First-principles data

Crystal & Symmetry & observed & Theory & Remark & Average volume per atom [Å^3/atom] \\
\hline
Hf4C3N & Pm-3m, #221 & - & PET-OMAD-S (machine-learned potential) & - & 12.0 \\
MnPdTe2 & P-3m1, #164 & - & CHGNet 0.3.0 (machine-learned potential) & - & 22.4 \\
WMo6 & C2/m, #12 & - & GGA-PBE & - & 15.8 \\
BiSbSe3 & R3m, #160 & - & MACE-MPA-0+D3(BJ) (machine-learned potential) & - & 27.3 \\
CrSi2-type TaGe2 & - & volume 15.79 Å³/atom (diffraction) & GGA-PBE & - & 16.4 \\
CsRbSnCl6 & F-43m, #216 & - & GGA-PBE & - & 33.3 \\
CsCuCl2Br & Cmcm, #63 & - & GGA-PBEsol & - & 27.0 \\
CuNiSn8 & C222, #21 & - & GGA-PBE & - & 24.3 \\
Zn5SeTe4 & I-4, #82 & - & Stillinger-Weber (force field) & - & 27.2 \\
Nb2Br7Cl & Cm, #8 & - & PET-MAD-S 1.6+D3(BJ) (machine-learned potential) & - & 28.5 \\
ScVSi2 & Pmc21 & - & PET-OMat-S (machine-learned potential) & - & 15.4 \\
PtNiGeSi & P4mm, #99 & - & GGA-PBE & - & 14.3 \\
HfSn2N4 & P21/m, #11 & - & SCAN & - & 16.3 \\
Hf3Zr3SiC2N3 & Cm, #8 & - & GGA-PBEsol & - & 13.1 \\
Al3P2As & Imm2, #44 & - & PET-MAD-S 1.6 (machine-learned potential) & - & 21.3 \\
B-Ta2O5 & - & Ta2O5 (Pmmm): volume 12.73 Å³/atom (diffraction) & GGA-PBEsol & - & 12.0 \\
hcp Au & P63/mmc & volume 17.77 Å³/atom (diffraction) & PET-OMat-S (machine-learned potential) & - & 18.0 \\
BaPtGe & P213, #198 & volume 25.59 Å³/atom (diffraction) & PET-OMAD-S (machine-learned potential) & - & 25.5 \\
ZrCl4 & P2/c, #13 & volume 27.82 Å³/atom (diffraction) & PET-MAD-S 1.6+D3(BJ) (machine-learned potential) & - & 27.4 \\
Mg3NiC4 & Immm, #71 & - & SevenNet-0 (machine-learned potential) & doubtful: it relaxed to a cell whose proportions differ from the given one's by over 8% & 10.6 \\
SnSi5 & P2/m, #10 & - & MACE-MPA-0 (machine-learned potential) & - & 22.7 \\
Hf3Zr3C4N2 & P321 & - & GGA-PBEsol & - & 12.2 \\
Bi3SbPO4Cl & P1, #1 & - & MACE-MPA-0 (machine-learned potential) & - & 20.1 \\
R8 Si & R-3, #148 & Si (Fd-3m): volume 20.02 Å³/atom (298 K, diffraction) & r²SCAN & - & 18.1 \\